r2SCAN+D3(BJ) gives In2CF2 (R-3m) a density of 6.567 g/cm³, a mean distance to the nearest neighbour of 2.324 Å, a lattice constant a of 3.432 Å, a lattice constant c of 20.80 Å and a mean distance from the In site to its 6 nearest neighbours of 2.324 Å.
In experiments on unstrained FeCo2Ge (Fm-3m), the saturation moment per atom is 1.42 μB (polycrystal, saturation magnetisation at 5 K). DFT (r2SCAN) gives full-Heusler FeCo$_{2}$Ge ((110)-plane biaxial strain: -3%, cell clamped out of plane) a net magnetic moment of 1.5 μB per atom.
DFT-PBEsol gives In$_{4}$GaP$_{3}$As$_{2}$ (Cm, monoclinic) a calculated smallest direct gap of 0.254 eV.
hybrid DFT (HSE06) gives vacancy-ordered double perovskite PtCs₂Cl₆ (Fm-3m) a mean electron effective mass of 0.80 electron masses.
DFT (r2SCAN) gives Pb$_{3}$CdSe$_{2}$Te$_{2}$ (R$\bar{3}$m, rhombohedral) a mean electron effective mass of 0.17 electron masses.
DFT (r2SCAN) predicts that FrAg$_{3}$S$_{2}$ (P$\bar{3}$m1, trigonal) has a lowest optical phonon at the zone centre (negative if imaginary) of 41.61 cm⁻¹.
rev-vdW-DF2 gives tetragonal Fe₄USi₄ (I4/m) (remark: not the ground state) a net magnetic moment of 0.2 μB per atom.
DFT-PBEsol predicts that ScHfCoZn (P4mm, tetragonal) (ferromagnetic) has a lattice constant a of 3.170 Å, a lattice constant c of 6.501 Å, a density of 8.842 g/cm³ and a mean distance to the nearest neighbour of 2.718 Å.
hybrid DFT (HSE06) gives RhPd3 (Pmmm) (remark: doubtful: it includes the strain energy of another functional's geometry) an energy relative to the Pmmn structure of -37.64 meV/atom.
DFT-PBEsol gives Sr$_{2}$LaTaO$_{6}$ (R$\bar{3}$, rhombohedral) (remark: doubtful) a hole mass (harmonic mean over directions) of 2.901 m_e.
LDA+U predicts that Ti$_{3}$SbO$_{2}$ (P$\bar{3}$m1, trigonal) (P = 9 GPa) has a volume of 12 Å³ per atom.
SevenNet-l3i5 (machine-learned potential) predicts that Ca$_{2}$HfO$_{4}$ (I4/mmm, tetragonal) has a volume of 14 Å³ per atom.